Volume: theory against experiment

ThPb (I41/amd). Calculations give 30.78 Å³/atom with DFT (r2SCAN), 33.32 Å³/atom with BLYP and 29.39 Å³/atom with DFT-PBEsol. In the lab it is 29.15 Å³/atom (diffraction).

Ba2In2O5 (Ima2). Calculations give 16.96 Å³/atom with hybrid DFT (HSE06), 16.8 Å³/atom with DFT-PBEsol and 17.74 Å³/atom with DFT-PBE. Experiment gives 16.97 Å³/atom (diffraction).

La5Sn3I (P63/mcm). Calculations give 31.26 Å³/atom with DFT-PBEsol, 32.91 Å³/atom with DFT-PBE and 32.99 Å³/atom with DFT (r2SCAN). Measurements give 31.45 Å³/atom (diffraction).

C8H10N8O4Zn2 (C2/c). Calculations give 12.27 Å³/atom with r2SCAN+rVV10. Measurements give 12.49 Å³/atom (293 K, diffraction).

CsSbClF3 (I-42m). Calculations give 23.89 Å³/atom with DFT (r2SCAN) and 22.78 Å³/atom with r2SCAN+rVV10. In the lab it is 23.79 Å³/atom (diffraction) and 23.90 Å³/atom (diffraction).

Y2WO6 (P212121). Calculations give 12.87 Å³/atom with r2SCAN+rVV10, 13 Å³/atom with DFT (r2SCAN) and 12.95 Å³/atom with hybrid DFT (HSE06). Measurements give 12.98 Å³/atom (diffraction).

Ba3GaS4Cl (Pnma). Calculations give 27.42 Å³/atom with r2SCAN+rVV10 and 27.97 Å³/atom with DFT (r2SCAN). Experiment gives 27.44 Å³/atom (153 K, diffraction).

BiO(IO3) (Pca21). Calculations give 15.22 Å³/atom with PBE0, 14.03 Å³/atom with DFT (LDA) and 14.62 Å³/atom with DFT-PBEsol. In the lab it is 14.96 Å³/atom (296 K, diffraction).

Dy3Co11B4 (P6/mmm). Calculations give 11.81 Å³/atom with DFT-PBE and 11.72 Å³/atom with DFT (r2SCAN). Experiment gives 11.96 Å³/atom (diffraction).

C8H5FeNO2S (P21/m). Calculations give 11.77 Å³/atom with r2SCAN+rVV10. Measurements give 12.27 Å³/atom (100 K, diffraction).

LaIr3B2 (P6/mmm). Calculations give 14.06 Å³/atom with DFT-PBE, 13.64 Å³/atom with hybrid DFT (HSE06) and 13.65 Å³/atom with DFT-PBEsol. Measurements give 13.82 Å³/atom (diffraction).

Li5ReO6 (C2/m). Calculations give 8.54 Å³/atom with DFT (r2SCAN), 8.86 Å³/atom with DFT-PBE and 8.554 Å³/atom with DFT-PBEsol. Experiment gives 8.70 Å³/atom (diffraction).